DFT results

According to PBE0, ordered Ba0.25Sr0.5Ca0.25S in Cmmm, #65 has a computed band gap Eg of 3.97 eV.
According to GGA-PBEsol, K8NaLi3Sb4 in Imm2 has a mean atomic volume of 34.3 Å³/atom.
According to r²SCAN+D3(BJ), Sn2CdS3 in I4/mmm (I4/mmm order) has a mean atomic volume of 23.1 Å³/atom.
According to vdW-DF2, MgVO3 in Cmcm (+2.4% biaxial strain in the (100) plane) has a largest single-site spin moment (m_max) of 0.975 μ_B.
According to r²SCAN, weberite-type Na2NiCrF7 (under biaxial strain of -1.5% in the (001) plane) (remark: doubtful) has a directional harmonic mean hole mass ⟨1/mh*⟩⁻¹ of 6.918 m₀.
At the r²SCAN level, SrTa4O11 in P6322, #182 shows a mean atomic volume of 13.2 Å³/atom. In experiments on SrTa4O11 (P6322), the volume is 13.05 Å³/atom (295 K, diffraction).
At the r²SCAN level, Pd6HfGe4 in P-6m2, #187 (keeping the Ni6HfGe4 lattice) shows a density of states within about 0.4 eV of the Fermi energy of 0.322 states/eV per atom, a Voigt–Reuss–Hill shear modulus of 89.32 GPa, a modulus of elasticity (Hill average) of 250.0 GPa, a C11 of 522.4 GPa, a C12 of 385.5 GPa and a C13 of 358.3 GPa.
At the PET-OMAD-S (machine-learned potential) level, Mo4W5 in P-3m1 (on the lattice of Ta4W5) shows a bulk elastic modulus of 226 GPa.